Calculated properties

crystal, symmetry, case, lab value, method, remark, result
r-BN, #160, -0.75% isotropic strain within the (0001) plane, "BN (hexagonal (layered), P63/mmc): smallest direct gap = 6.42 eV (film, 300 K, photocurrent excitation spectroscopy)", DD-RSH-CAM, -, theoretical smallest direct gap 7.370 eV
Li2ZrI6, #148, -, -, HSE06+D3, -, theoretical smallest direct gap 2.746 eV
Ba3PbSn2O9, P-3m1, -, -, HSE06, -, theoretical smallest direct gap 1.682 eV
Cd2STe, #115, "uniaxial ε_[100] = +3.6%, ε⊥ = 0", -, HSE06, -, theoretical smallest direct gap 1.213 eV
RbLiZnS2, #119, -, -, HSE06, -, theoretical smallest direct gap 3.731 eV
Ag2HgCl2Br2, C2, +3.38% shear strain between [001] and [010], -, evGW@r2SCAN, -, theoretical smallest direct gap 3.587 eV
BaB2TiO6, R-3, on the lattice of BaB2HfO6, -, HSE06, -, theoretical smallest direct gap 3.924 eV
L21 ZrRu2Sn, -, +1% isotropic strain within the (001) plane, -, HISS, doubtful, theoretical smallest direct gap 0.778 eV
LuHfSbO6, P312, -, -, HSE06, -, theoretical smallest direct gap 4.982 eV
KBiW2O8, #82, -, -, GGA-PBEsol, -, theoretical smallest direct gap 3.379 eV
Rb2AuI, #225, using the Cs2AuI cell parameters, -, ωB97X, -, theoretical smallest direct gap 7.075 eV
GaAl2BN4, #121, -1% isotropic strain within the (001) plane, -, r2SCANh, -, theoretical smallest direct gap 4.428 eV
Na3TaS4, #215, -, -, HSE06, -, theoretical smallest direct gap 4.187 eV
CdHgTe2, #115, at p = 8 GPa, -, r2SCANh, -, theoretical smallest direct gap 1.151 eV
KAgCdS2, #13, -, "KAgCdS2 (alloy, P-3m1): band gap = 1.92 eV (diffuse reflectance)", HSE06, -, theoretical smallest direct gap 3.296 eV
M'-type LuTaO4, -, -, -, HSE06, -, theoretical smallest direct gap 6.028 eV
Ba4SiGeO8, #31, -, -, PBE0-1/3, -, theoretical smallest direct gap 7.684 eV
YCuOTe, P4/nmm, -, -, HSE06, -, theoretical smallest direct gap 2.717 eV; Hill shear modulus 36.35 GPa; Hill Young's modulus EH 94.55 GPa; c11 165.3 GPa; c12 43.99 GPa; c13 49.19 GPa
Ag2Sc2S3Se, C2, +2% biaxial strain in the (001) plane, -, HSE06, -, theoretical smallest direct gap 3.054 eV
ZrSn2S2Se4, #156, -, -, LDA, -, theoretical smallest direct gap 0.750 eV
SnGe2SiO8, #65, -, -, HSE06, -, theoretical smallest direct gap 3.885 eV
SrCaMgS3, #15, -, -, HSE06, -, theoretical smallest direct gap 4.122 eV
Cd2YBiO6, #146, -, -, HSE06, -, theoretical smallest direct gap 2.583 eV
ScIn2AlN4, #65, at p = 4.5 GPa, -, mBJ, -, theoretical smallest direct gap 2.119 eV